At the DFT (PBE) level, nickel (Ni) [Fm-3m] (ferromagnetic (111) sheets with alternating magnetization) shows a volume of 11 Å3/atom. In experiments on Ni (Fm-3m), the volume is 10.94 Å³/atom (diffraction). At the PBE+D3(BJ) level, TlGaSSe [P3m1] shows a volume of 26 Å3/atom. At the PET-OMat-S (machine-learned potential) level, Li5InN2Te [P4/mmm] shows a volume of 17 Å3/atom. According to DFT-LDA, TaWCrP3 [P3m1] has a volume of 14 Å3/atom. According to AM05, wurtzite GaN [P63mc] has a volume of 12 Å3/atom. As measured, GaN (P63mc) has a volume of 11.52 Å³/atom (diffraction). At the RPBE level, aluminum nitride (AlN) [Fm-3m] shows a volume of 9 Å3/atom. In the lab, AlN (P63mc) shows a volume of 10.43 Å³/atom (diffraction). At the r2SCAN meta-GGA level, Zr2Ti2Hf3Si5 [C2] shows a volume of 18 Å3/atom. At the PBE+U level, Cu2NiAs2O7 [C2/c] shows a volume of 14 Å3/atom. According to r2SCAN meta-GGA, marcasite-type RuAs2 [Pnnm] has a volume of 17 Å3/atom. In experiments on it, the volume is 16.61 Å³/atom (diffraction). At the PET-MAD-S 1.6 (machine-learned potential) level, Cd3SSe2 [Imm2] shows a volume of 28 Å3/atom. According to r2SCAN meta-GGA, δ1-molybdenum mononitride has a volume of 10 Å3/atom. Experimentally, MoN (P63mc) has a volume of 10.01 Å³/atom (diffraction). According to PET-OMAD-S+D3(BJ) (machine-learned potential), In3AlO6 [Cm] (at 4 GPa) has a volume of 12 Å3/atom. According to DFT-LDA, Rb2CsScF6 [I4/m] (ε_biax = +1.2% in the (110) plane) has a volume of 19 Å3/atom. According to DFT (PBEsol), nickel oxide (NiO) [P4_2/mmc] ([100] axis strained uniaxially by +2%) has a volume of 10 Å3/atom. Measurements on unstrained NiO (Fm-3m) find a volume of 9.12 Å³/atom (diffraction). According to PET-OMAD-S (machine-learned potential), InTaO2 [R-3m] (15 GPa) has a volume of 12 Å3/atom. According to DFT (PBE), SiIn [I-4m2] has a volume of 21 Å3/atom. According to r2SCAN+rVV10, zirconium disulfide (ZrS2) [Fm-3m] has a volume of 20 Å3/atom. According to DFT (PBEsol), CdPbSSe [R3m] (+1% biaxial strain in the (11-20) plane) has a volume of 24 Å3/atom. At the DFT (PBEsol) level, Ba3ZrTi2O9 [P4/mmm] (ε_biax = -1.2% in the (001) plane) shows a volume of 13 Å3/atom. At the EAM (force field) level, TaW2 [Fmmm] shows a volume of 16 Å3/atom. According to PBE+U, K2Cr4O9 [P42/m] has a volume of 16 Å3/atom. According to PET-OMat-S (machine-learned potential), BTaC2 [P3m1] has a volume of 10 Å3/atom. According to r2SCAN meta-GGA, HfZr2Ti3N6 [Cm] (ε_biax = -1.5% in the (001) plane) has a volume of 11 Å3/atom. At the PET-OMAD-S (machine-learned potential) level, cubic cesium zirconium iodide shows a volume of 42 Å3/atom. According to DFT (PBE), InGaAlP3 [P3m1] (ε_biax = +1% in the (10-10) plane) has a volume of 23 Å3/atom. At the GFN1-xTB (tight binding) level, PbSi5C6 [Cm] shows a volume of 12 Å3/atom. According to DFT (PBE), MnCoNi6 [P4/mmm] (-3% uniaxial strain along [001]) has a volume of 11 Å3/atom. According to r2SCAN meta-GGA, CuGaW2O8 [P2] ([001] axis strained uniaxially by -3.6%) has a volume of 11 Å3/atom. At the MACE-MPA-0 (machine-learned potential) level, Sc2SSe2 [P-6m2] shows a volume of 25 Å3/atom. According to SevenNet-0 (machine-learned potential), silver cobalt oxide (AgCoO2) [P4/mmm] (8 GPa) (remark: not the ground state; doubtful: it relaxed to a cell whose proportions differ from the given one's by over 8%) has a volume of 11 Å3/atom. At the PET-MAD-S 1.6 (machine-learned potential) level, B2 ruthenium aluminide ([001] axis strained uniaxially by +0.8%) shows a volume of 13 Å3/atom. Experimentally, unstrained RuAl (Pm-3m) has a volume of 13.39 Å³/atom (diffraction). At the DFT (PBEsol) level, cubic strontium zirconate [Pm-3m] (5 GPa) shows a volume of 14 Å3/atom. Experiment gives SrZrO3 (Pnma) at ambient pressure a volume of 13.79 Å³/atom (diffraction).